First-principles data

r²SCAN run on ζ-V2O5 (remark: without LO-TO splitting) finished: maximum zone-center phonon frequency (no LO-TO splitting) = 1129 cm^-1 [observed: V2O5 (layered V2O5 (PDF 41-1426), Pmmn): highest zone-centre phonon = 996 cm⁻¹ (powder, operando Raman spectroscopy)]
r²SCAN + SOC run on Pb2Te3 in C2/c, electron carriers (remark: The undoped crystal's own electrons and holes change the coefficient by 10 μV/K or more up to 10¹⁹ per cm³ at 600 K and up to 10²⁰ at 900 K, and the second set's often at heavier doping and lower temperature too. Those values, of which some even have their sign reversed, hang on the gap, and on giving electrons and holes the same relaxation time. r2SCAN usually makes a gap too narrow. HSE06 gives these bands a gap of 0.42 eV) finished: maximum S²σ/τ at 300 K = 10 ×10¹⁰ W/(m K² s), maximum S²σ/τ at 600 K = 24 ×10¹⁰ W/(m K² s), maximum S²σ/τ at 900 K = 36 ×10¹⁰ W/(m K² s)
r²SCAN run on Sr2(CN2)Cl2 in C2/m finished: per-axis rms displacement of Sr atoms from equilibrium at 0 K = 0.044 Å, per-axis rms displacement of C atoms from equilibrium at 0 K = 0.059 Å, per-axis rms displacement of N atoms from equilibrium at 0 K = 0.064 Å, per-axis rms displacement of Cl atoms from equilibrium at 0 K = 0.060 Å
r²SCAN run on Rb3TlIn2O6 in C2/m, at 600 K finished: a-axis phonon thermal conductivity κph = 2.5 W m-1 K-1, κL along b = 2.4 W m-1 K-1, phonon thermal conductivity parallel to c = 2.0 W m-1 K-1
r²SCAN+rVV10 run on WMo3Se2S6 in P-6m2, at 600 K finished: median velocity of phonons carrying heat along the best-conducting direction = 2.7 km s⁻¹, τ_median of heat carriers along the axis of largest κ = 20 ps
r²SCAN run on ZnRuSbO6 in P42nm, at 300 K finished: frequency at 50% cumulative lattice thermal conductivity = 77 cm^-1, frequency at 90% cumulative lattice thermal conductivity = 181 cm^-1
HSE06 + SOC run on Zn5SeS4 in I-4m2, electron carriers finished: thermopower at 300 K for a doping level of 1e+18 cm⁻³ = -281 uV/K, thermopower at 300 K for a doping level of 1e+19 cm⁻³ = -112 uV/K, thermopower at 300 K for a doping level of 1e+20 cm⁻³ = -30 uV/K
r²SCAN+rVV10 run on beta-Cd(OH)2 finished: average phonon frequency of the Cd atoms = 123 cm^-1, average phonon frequency of the O atoms = 376 cm^-1, average phonon frequency of the H atoms = 1599 cm^-1